{"formula": "hexagonal boron nitride", "case": "[0001], [11̄00] shear strain component = +3%", "experiment": "unstrained BN (hexagonal, P63/mmc): band gap 5.9 eV", "xc": "evGW@r²SCAN", "calculated band gap [eV]": 6.7}
{"formula": "triclinic ordered Sr₀.₅Ca₀.₅Sb₂", "sg": "P1̄, No. 2", "xc": "DFT-PBEsol", "calculated band gap [eV]": 0.0}
{"formula": "L10 PtV", "case": "-2% isotropic strain within the (001) plane", "xc": "HSE12s+SOC", "calculated band gap [eV]": 0.0}
{"formula": "tetragonal CoZnB", "sg": "P4/nmm, No. 129", "xc": "PBEsol+DMFT", "calculated band gap [eV]": 0.0}
{"formula": "Ca2LaYZn2", "sg": "Pm", "xc": "HISS+SOC", "calculated band gap [eV]": 0.0}
{"formula": "AuGeTe4", "sg": "C2/m", "case": "-1.2% biaxial strain in the (010) plane", "xc": "DFT-HSE06", "calculated band gap [eV]": 0.0}
{"formula": "GeSi10C", "sg": "P3m1", "case": "-3% biaxial strain in the (0001) plane, other dimensions held", "xc": "DFT-PBEsol", "calculated band gap [eV]": 0.0}
{"formula": "tetragonal AgRh₂Sc", "sg": "P4/mmm, No. 123", "xc": "DFT-HSE06", "calculated band gap [eV]": 0.0}
{"formula": "Ta2O5", "sg": "Pmmn", "experiment": "Ta2O5 (phase not stated): band gap 3.85 eV (crystalline)", "xc": "DFT-HSE06", "calculated band gap [eV]": 3.8}
{"formula": "orthorhombic PbTi₃", "sg": "Cmcm, No. 63", "xc": "DFT-HSE06", "calculated band gap [eV]": 0.0}
{"formula": "orthorhombic GaInW₂O₈", "sg": "Imm2, No. 44", "case": "under 6 GPa pressure", "xc": "DFT-PBEsol", "calculated band gap [eV]": 0.0}
{"formula": "HfPtNiIn", "sg": "F-43m", "xc": "DFT-PBEsol", "calculated band gap [eV]": 0.0}
{"formula": "B2NP", "sg": "P-4m2", "xc": "DFT-PBEsol", "calculated band gap [eV]": 0.3}
{"formula": "tetragonal AgPd₅S", "sg": "P4/mmm, No. 123", "case": "same cell size and shape as Pd₅AgSe", "xc": "DFT-HSE06", "calculated band gap [eV]": 0.0}
{"formula": "In7P2As2Sb3", "sg": "R3m", "case": "+2.4% uniaxial strain along [0001], other dimensions held", "xc": "DFT-HSE06", "calculated band gap [eV]": 0.0}
{"formula": "rhombohedral In₇P₄As₂Sb", "sg": "R3m, No. 160", "xc": "Hartree-Fock+SOC", "calculated band gap [eV]": 4.7}
{"formula": "triclinic strontium hafnium selenide", "sg": "P1̄, No. 2", "case": "same cell size and shape as BaHfSe₃", "xc": "DFT-HSE06", "calculated band gap [eV]": 1.3}
{"formula": "tetragonal LaVO4", "sg": "I41/amd", "experiment": "LaVO4 (monoclinic monazite, P21/c): band gap 3.5 eV (powder)", "xc": "MVS", "calculated band gap [eV]": 3.5}
{"formula": "zinc-blende aluminum phosphide", "case": "-1% isotropic strain within the (110) plane", "experiment": "unstrained AlP (F-43m): band gap 2.45 eV (300 K, indirect)", "xc": "r²SCANh", "calculated band gap [eV]": 2.3}
{"formula": "tetragonal SnPbAs₂", "sg": "I4̄2d, No. 122", "case": "same cell size and shape as CdSnAs₂", "xc": "HISS", "calculated band gap [eV]": 0.0}
{"formula": "orthorhombic barium disilicide", "case": "-3% [010] uniaxial strain", "experiment": "unstrained BaSi2 (orthorhombic BaSi2 type, Pnma): band gap 1.3 eV (300 K, indirect)", "xc": "CAM-B3LYP", "calculated band gap [eV]": 4.2}
{"formula": "CdZn5SSe5", "sg": "Cm", "case": "+2.4% shear strain between [001] and [010]", "xc": "DFT-PBEsol", "calculated band gap [eV]": 1.1}
{"formula": "tetragonal KCsH₂I₄", "sg": "I422, No. 97", "case": "under 0.5 GPa pressure", "xc": "DD-RSH-CAM", "calculated band gap [eV]": 6.0}
{"formula": "TaMo", "sg": "Amm2", "xc": "DFT (LDA)", "calculated band gap [eV]": 0.0}
{"formula": "tetragonal ZnSn₄Te₅", "sg": "I4, No. 79", "xc": "DFT-HSE06", "calculated band gap [eV]": 0.0}
{"formula": "N", "sg": "P63/mmc", "case": "+4.5% uniaxial strain along [11-20], other dimensions held", "experiment": "N2 (Pa-3): optical gap 8.5 eV (film, 6 K, VUV absorption)", "xc": "HSE06+D3", "calculated band gap [eV]": 9.3}
{"formula": "Sr", "sg": "Im-3m", "experiment": "Sr (fcc, Fm-3m): band gap 0 eV (a metal, no gap)", "xc": "DFT-HSE06", "calculated band gap [eV]": 0.0}
{"formula": "Ba2Ag5LaSe5S", "sg": "Cm", "case": "+1% biaxial strain in the (010) plane, other dimensions held", "xc": "DFT-HSE06", "calculated band gap [eV]": 2.0}
{"formula": "rhombohedral ScSbNi₂O₆", "sg": "R3, No. 146", "case": "-1% isotropic strain within the (112̄0) plane", "xc": "GW (G₀W₀@r²SCAN)", "remark": "not the ground state", "calculated band gap [eV]": 4.0}
{"formula": "anatase-type tin dioxide", "experiment": "SnO2 (P42/mnm): band gap 3.5 eV (n-type electrode)", "xc": "GW (G₀W₀@PBEsol)", "calculated band gap [eV]": 3.4}
{"formula": "monoclinic ZnCdMgS₃", "sg": "Cm, No. 8", "xc": "DFT-HSE06", "calculated band gap [eV]": 3.0}
{"formula": "trigonal InCu₂LaO₄", "sg": "P3̄m1, No. 164", "case": "+1.5% isotropic strain within the (0001) plane", "xc": "AM05", "calculated band gap [eV]": 0.2}